DFT results

A (0001)-oriented surface of CoNi3 in P63/mmc, #194 (8.0 Å film) was studied in MACE-MPA-0 (machine-learned potential), where its surface energy equals 2.17 J/m2.

C5GeSi5Sn in Pm, #6 was studied in PET-MAD-S 1.6 (machine-learned potential), where its longitudinal speed of sound in a polycrystal equals 8.840 km/s, its transverse speed of sound in a polycrystal equals 5.399 km/s and its elastic Debye temperature equals 761.7 K.

Within DFT (PBE), Fe3Ni5 in Amm2, #38 is found to have a density of states within about 0.4 eV of the Fermi level of 1.040 states/eV per atom, a spin polarisation near the Fermi level of -48.51 % and a largest spin moment on one atom of 2.495 μB.

Si substituting for Ga in NaLiGaH2 in I4mm (1 in 5) was studied in DFT-LDA, where its substitution energy equals 0.44 eV.

Within HSEsol, a (001)-oriented surface of sodalite-type magnesium monoxide (3.8 Å film) is found to have an electron affinity of 3.93 eV. In experiments on MgO (Fm-3m), the electron affinity is 0.85 eV.

Within PET-MAD-S 1.6 (machine-learned potential), a (110)-oriented surface of CsCl-type rhodium aluminide (6.4 Å film) is found to have a surface energy of 2.11 J/m2.

A sheet of indium(II) telluride in R3m, #160 (1 layer) was studied in PET-OMat-S+D3(BJ) (machine-learned potential), where its cleavage energy equals 0.31 J/m2.

Neutral V_K in K2NbO6Ta in P4/mmm, #123 (30-atom cell, from the pure elements) was studied in SevenNet-l3i5 (machine-learned potential), where its formation energy equals 3.91 eV.

S5SeTe2W4 in Cm, #8 was studied in rev-vdW-DF2, where its formation energy equals -0.63 eV/atom.

Neutral Vac_V in NbO5V in Cc, #9 (28-atom cell) was studied in DFT (PBE), where its net spin moment of the cell equals 0.999 μB and its largest spin moment on one atom equals 0.426 μB.

A sheet of δ-GaSe in P63mc (3 layers) was studied in PBE0@PBE, where its electron affinity equals 3.43 eV. Experiment gives GaSe (phase not stated) an electron affinity of 3.35 eV.

Within DFT (PBEsol), a (10-10)-oriented surface of Al3Cu in P-3m1, #164 (7.2 Å film) is found to have a work function of 3.96 eV.

C substituting for N (next to 4 Ga) in Ga3AlN2P2 in Cm (1 in 8) was studied in MACE-MPA-0 (machine-learned potential), where its substitution energy equals 1.65 eV.

Within DFT (PBEsol), Ga substituting for Si in Mg2SiO4 in I41/amd (1 in 4) is found to have a net spin moment of the cell of 0.999 μB and a largest spin moment on one atom of 0.130 μB.

BeBrI in Ima2, #46 was studied in PBE+D3(BJ), where its formation energy equals -0.98 eV/atom.

Within vdW-DF-cx, a neutral Al vacancy (6-fold site) in AgAl5S8 in F-43m (28-atom cell, from the pure elements) (remark: doubtful: it includes the strain energy of another functional's geometry) is found to have a formation energy of 5.17 eV.

Within DFT (PBEsol), a (100)-oriented surface of BiKZn in P4/nmm, #129 (9.4 Å film) is found to have a mean distance to the nearest neighbour of 2.973 Å, a distance between the film's outermost nuclei of 7.551 Å and a shortest distance between two atoms of 2.735 Å.

Cu_Co in B2CoFe in I-4m2, #119 (25% Cu) was studied in AM05, where its density of states within about 0.4 eV of the Fermi level equals 0.559 states/eV per atom, its spin polarisation near the Fermi level equals -38.74 %, its net spin moment of the cell equals 4.446 μB and its largest spin moment on one atom equals 1.152 μB.

Within DFT (PBE), face-centered cubic platinum is found to have a volume of 15.6 Å³/atom. In experiments on it, the volume is 15.08 Å³/atom (diffraction).

Within DFT (PBE), Hf4N5Ti in I4/mmm, #139 is found to have a density of states within about 0.4 eV of the Fermi level of 0.334 states/eV per atom.

Within RPBE, neutral V_Si in disilicon dinitride oxide in Cmc21, #36 (30-atom cell) is found to have a net spin moment of the cell of 4 μB and a largest spin moment on one atom of 0.577 μB.

sulvanite-type copper tantalum sulfide was studied in DFT (PBE), where its formation energy equals -0.63 eV/atom.

Within DFT-LDA, Al3Ga2InP6 in Cm, #8 is found to have a hole mass (harmonic mean over directions) of 0.330 m_e.

A (100)-oriented surface of gallium(III) antimonide in I-4m2, #119 (10.9 Å film) was studied in DFT (PBEsol), where its work function equals 4.42 eV. In the lab, GaSb (F-43m) shows a work function of 4 eV (single crystal, (100) face, p-type).